Crystal	Symmetry	System	Method	Average volume per atom [Å3/atom]	expt.
InBa₂SbSe₅	Cmc2₁	-	r²SCAN	31	volume = 29.56 Å³/atom (153 K, diffraction)
NiRb₂Cl₆	P6₃mc	-	r2SCAN+rVV10	25	-
In₂YNaF₆	Fm-3m	-	r²SCAN	17	-
BiLiO₂	Cc	-	r2SCAN+rVV10	14	BiLiO2 (Ibam): volume = 14.51 Å³/atom (diffraction)
AlScSi	Pnma	-	r²SCAN	17	-
In4P2S3	Imm2	-	r²SCAN	27	-
ZrS2Cl2	C2/m	-	PBE	28	-
CeThO4	P4/mmm	-	r²SCAN	14	-
Rb₂Cs₃Br₂Cl₃	I4/mmm	-	r2SCAN+rVV10	41	-
ZrHfAsTe₂	R3m	-	r2SCAN+rVV10	26	-
HgPd₂Sr	P6₃/mmc	without spin polarization	r²SCAN	23	-
CsNa2Bi3F12	P3	-	PBE	16	-
Bi₂BaO₄Cl	Cmmm	-	r2SCAN+rVV10	19	-
In₄MnCdS₈	R3m	-	r2SCAN+rVV10	22	-
LiSiBO₄	I-4	without spin polarization	r²SCAN	9	LiSiBO4 (I-4): volume = 9.29 Å³/atom (diffraction)
NaHfON	R3m	-	r²SCAN	13	-
Ca2LaGa	I4/mmm	-	r²SCAN	31	-
Y2Be2SiO7	P-421m	-	r²SCAN	11	volume = 10.50 Å³/atom (diffraction)
CsICl2	R-3m	-	r²SCAN	36	volume = 35.27 Å³/atom (diffraction)
Eu₄H₂O₃	P-3m1	-	PBE	15	-
CsTeO2F	Cm	-	r2SCANh	21	-
CoAgNI₃	P-31m	-	r2SCAN+U+rVV10	37	-
RhVTi	I4mm	-	r²SCAN	15	-
BiLaBa₂O₆	I4/m	-	r²SCAN	17	-
PbAuK	P6₃/mmc	-	HSE06	32	-
Pt₇NiHo₂	P4/mmm	-	r²SCAN	16	-
NaMnO₂ (sodium manganese dioxide)	Pnma	-	r2SCAN+U+rVV10	11	NaMnO2 (C2/m): volume = 10.70 Å³/atom (diffraction)
Ga₂Li₂Se₃S	P2₁	-	PBE	23	-
Na2GeS3	Cc	-	r2SCAN+rVV10	24	-
NaCrOF2	Pnma	-	r²SCAN	11	-
K₃V₅O₁₄ (potassium pentavanadate)	P31m	-	r2SCAN+U	15	volume = 14.72 Å³/atom (100 K, diffraction)
CdTl₂Te₄	I-4	-	r2SCAN+rVV10	36	-